Simulation summary

DFT (PBEsol) predicts that Li4CuF5 (space group No. 139) has a bulk modulus of 64 GPa. SevenNet-l3i5+D3(BJ) (machine-learned potential) predicts that Sn2Se3S (space group No. 8) has a bulk modulus of 30 GPa. PBEsol+D3(BJ) gives zinc-blende CuCl (initial structure: R3m) a bulk modulus of 67 GPa. When CuCl (F-43m) is measured, the bulk modulus is 40 GPa (cubic ZnS type, mean cation polyhedral modulus, equals crystal's by symmetry). SevenNet-l3i5 (machine-learned potential) gives ScGa2AlO6 (space group No. 146) a bulk modulus of 191 GPa. PET-OMat-S (machine-learned potential) gives CuCd3 (space group No. 221) a bulk modulus of 68 GPa. DFT-LDA gives In2AlP3 (space group No. 156) (cell parameters taken from In2AlAs3) a bulk modulus of 46 GPa. SevenNet-l3i5 (machine-learned potential) predicts that Ni9Al2Ge (space group No. 123) has a bulk modulus of 195 GPa. DFT (PBEsol) predicts that H4MnO2Cl2 (space group No. 12) (remark: not the ground state) has a bulk modulus of 20 GPa. PET-OMAD-S+D3(BJ) (machine-learned potential) gives tetragonal NaTaO3 a bulk modulus of 149 GPa. WC gives rock-salt ScN (space group No. 225) a bulk modulus of 213 GPa. Measurements on it find a bulk modulus of 221 GPa (powder, synchrotron XRD in a diamond anvil cell to 53.9 GPa). LDA+U gives KLaZr2O6 (space group Fm-3m) a bulk modulus of 182 GPa. PET-OMat-S (machine-learned potential) gives MnFe2 (space group No. 12) a bulk modulus of 144 GPa.